Task: estimate the PET-MAD-S 1.6 (machine-learned potential) result for Sn4S5TeSe2 (Cm).
Answer: average volume per atom 26 Å³/atom

Q: What does r²SCAN+rVV10 give for 2H-tungsten disulphide (P63/mmc) (biaxially strained by -1.5% in the (0001) plane)?
A: The average electron effective mass is 0.50 m0.

Q: What does GLLB-SC give for ZnSnO2 (P4mm) (at 1.5 GPa)?
A: The computed bandgap is 2.6 eV.

Q: What does PET-OMAD-S+D3(BJ) (machine-learned potential) give for scandium aluminate (ScAlO3) (R32) (biaxially strained by -1% in the (0001) plane)?
A: The strain energy per atom is 2.648 meV per atom and the average in-plane normal stress (+ tensile, − compressive) is -4.337 GPa.

Task: estimate the GGA-PBE result for RuCo2NiSi8 (R3m) (+2% biaxial strain in the (10-10) plane).
Answer: electronic density of states near the Fermi level (within about 0.4 eV) 0.335 states/eV per atom, strain energy per atom 7.523 meV per atom and average in-plane normal stress (+ tensile, − compressive) 4.461 GPa

Q: What does GGA-PBEsol give for a sheet of SnCdS2?
A: The computed bandgap is 1.8 eV.

Q: What does GGA-PBE give for ScTaS2 (P-3m1)?
A: The lowest optical phonon frequency at Γ (imaginary shown as negative) is 173.1 cm^-1.

Q: What does GGA-PBE give for LaFe2Si2 (I4/mmm)?
A: The electronic density of states near the Fermi level (within about 0.2 eV) is 0.688 states/eV per atom, the direction-averaged Drude plasma frequency is 3.375 eV, the Drude ħω_p (ab-plane component) is 2.678 eV, the Drude plasma energy ħω_p along the c axis is 4.453 eV, the ⟨ρλ⟩ (orientational average) is 15.51 10⁻¹⁶ Ω m² and the in-plane ρ0 × λ (⊥ c) is 23.89 10⁻¹⁶ Ω m².

Q: What does GGA-PBE give for Sr2ZrO4 (Pbam)?
A: The average volume per atom is 15 Å³/atom.

Task: estimate the GGA-PBE result for ordered Ta0.4Nb0.6C (Amm2) (lattice parameters set to Ta2Nb3N5 values).
Answer: average nearest-neighbor distance ⟨dNN⟩ 2.232 Å and mean bond length between the C site and its 6 nearest neighbours 2.236 Å

Q: What does WC give for L12 PdAu3?
A: The electronic density of states near the Fermi level (within about 0.2 eV) is 0.350 states/eV per atom.

Task: estimate the Tersoff (force field) result for ordered Ge0.1Si0.9 (Imm2) (sheared by +4.5% between the [100] and [001] axes).
Answer: strain energy per atom 8.875 meV per atom and shear stress σs 3.107 GPa

Q: What does rigid-ion Morse (force field) give for MgZn6O7 (Cm)?
A: The average volume per atom is 12 Å³/atom.

Q: What does r²SCAN give for HfSnSi2O8 (Pm)?
A: The mh* (harmonic average over directions) is 1.704 m0.

Task: estimate the WC result for Sn2SeO3 (R-3m).
Answer: lowest optical phonon frequency at Γ (imaginary shown as negative) 57.70 cm^-1

Q: What does GGA-PBEsol give for CsCl-type MnRh (biaxially strained by -2% in the (001) plane)?
A: The average volume per atom is 13 Å³/atom.
As measured, unstrained MnRh (Pm-3m) has a volume of 14.10 Å³/atom (diffraction).